DFT results

compound & symmetry & case & theory & remark & calculated band gap [eV] & expt. \\
\hline
wurtzite AlAs & P6$_3$mc, hexagonal & (11$\bar{2}$0) surface plane, 16.2 Å slab & PBE & - & 1.52 & bulk AlAs (F-43m): band gap = 2.16 eV (approximate) \\
HfZr2N3 & Immm & (010) surface, 4.5 Å film & r2SCAN & - & 0.00 & - \\
cubic AlSb & - & - & r2SCAN & - & 1.52 & band gap = 1.6 eV (sphalerite, 298 K) \\
ordered CdS$_{0.5}$Se$_{0.5}$ & P3m1, trigonal & (11$\bar{2}$0) surface plane, 6.4 Å slab & HSE06 & - & 2.77 & - \\
Si & C2/m & - & HSE06@PBE & - & 0.78 & Si (phase not stated): band gap = 1.1 eV (indirect, bulk) \\
ordered Al$_{0.5}$In$_{0.5}$P & Cm, monoclinic & - & PBEsol & - & 1.56 & Al0.5In0.5P (alloy, F-43m): smallest direct gap = 2.69 eV (film, 5 K) \\
PtPd3Ge4 & Cmc21 & - & PBE & - & 0.00 & - \\
ordered Hf$_{0.5}$Zr$_{0.5}$S$_2$ & C2/m, monoclinic & atomically thin sheet, 3 monolayers & r²SCAN+D3(BJ) & - & 1.45 & - \\
MoSSe & Imm2 & - & PBE+D3(BJ) & - & 0.72 & MoSSe (P3m1): optical gap = 1.68 eV (film, 1 layer, photoluminescence) \\
half-Heusler FeNbSb & - & (110) surface plane, 8.4 Å slab & PBE & doubtful & 0.00 & bulk FeNbSb (F-43m): band gap = 0.41 eV (room-temperature FTIR reflectance) \\
Mo$_3$Se$_2$S$_4$ & - & atomically thin sheet & GFN1-xTB (tight binding) & - & 1.29 & - \\
B2CSe & R3m & sheet, 4 layers & rev-vdW-DF2 & doubtful: the gap is so narrow that the bands may be crossed or inverted & 0.07 & - \\
GeTiO$_3$ & R$\bar{3}$, rhombohedral & - & HSE06 & - & 1.95 & - \\
Ti2MoAl & Fm-3m & (110) surface, 11.1 Å film & PBE & - & 0.00 & - \\
ordered InSe$_{0.5}$Te$_{0.25}$S$_{0.25}$ & - & atomically thin sheet & r2SCAN & - & 1.80 & - \\
ordered SnS$_{0.5}$Se$_{1.5}$ & Pc, monoclinic & atomically thin sheet, number of layers: 1 & LDA & - & 0.83 & - \\
InY$_2$ & P6$_3$/mmc, hexagonal & (10$\bar{1}$0) surface plane, 18.5 Å slab & PBEsol & - & 0.00 & - \\
YAl3P4 & Cm & - & HSE06 & - & 2.36 & - \\
In6Te2Se3S & Cm & - & HSE06 & - & 1.19 & - \\
chalcopyrite InCuSe$_2$ & - & - & PBE & - & 0.00 & band gap = 1.0 eV \\
Ge4TeS3 & Pm-3m & - & MS2 & - & 0.00 & - \\
ordered In$_{0.5}$Al$_{0.25}$Ga$_{1.25}$O$_3$ & P1, triclinic & - & HSE06@PBE & - & 3.50 & - \\
Janus SnSSe & P3m1, trigonal & atomically thin sheet, 2 monolayers & PBE0@PBE & - & 2.22 & SnSSe (alloy, P-3m1): band gap = 1.59 eV (nanostructure, diffuse reflectance) \\
CsGeBr$_2$Cl & Cm, monoclinic & (010) surface plane, 4.0 Å slab & BLYP & - & 3.49 & - \\